How well do first-principles methods describe CH7N9 (P21/c)?

Volume: calculated: r2SCAN+rVV10 9.09 Å³/atom | expt.: 9.61 Å³/atom (150 K, diffraction)